Simulation summary

[DFT (r2SCAN)] Ge5S4Te in R-3m, No. 166 (remark: without LO-TO splitting): highest Γ-point phonon frequency = 246 1/cm
[DFT (r2SCAN)] LaAsO4 in I41/amd, No. 141 (remark: without LO-TO splitting): highest Γ-point phonon frequency = 854 1/cm
[DFT (r2SCAN)] PbSiO3 in Pm-3m, No. 221, (001) biaxial strain, ε = -4.5% (remark: without LO-TO splitting): highest Γ-point phonon frequency = 715 1/cm
[DFT (PBEsol)] SnTaNbO6 in Cm, No. 8 (remark: without LO-TO splitting): highest Γ-point phonon frequency = 806 1/cm
[DFT (r2SCAN)] AlAsS4 in I-4, No. 82 (remark: without LO-TO splitting): highest Γ-point phonon frequency = 455 1/cm
[DFT (PBEsol)] Ti2Se3 in R-3c (remark: without LO-TO splitting): highest Γ-point phonon frequency = 310 1/cm
[PET-OMAD-S (machine-learned potential)] Sc2InAl2N5 in R3m (remark: without LO-TO splitting): highest Γ-point phonon frequency = 709 1/cm
[SevenNet-0 (machine-learned potential)] Cs3Au2I in P4/mmm (remark: without LO-TO splitting): highest Γ-point phonon frequency = 61 1/cm
[DFT (PBEsol)] Ca2HfNbSb4 in P2/m, No. 10 (remark: without LO-TO splitting): highest Γ-point phonon frequency = 212 1/cm
[SevenNet-0 (machine-learned potential)] ZrMnCoGe in F-43m, No. 216 (remark: without LO-TO splitting): highest Γ-point phonon frequency = 202 1/cm
[PET-OMat-S (machine-learned potential)] rutile TiO2, at 2.5 gigapascals (remark: without LO-TO splitting): highest Γ-point phonon frequency = 782 1/cm [observed: TiO2 (P42/mnm) at ambient pressure: highest zone-centre phonon 828 cm⁻¹ (300 K, polarised Raman)]
[r²SCAN+D4] Ba2HgO2Br2 in C2/m, -1.2% uniaxial strain along [001] (remark: without LO-TO splitting): highest Γ-point phonon frequency = 582 1/cm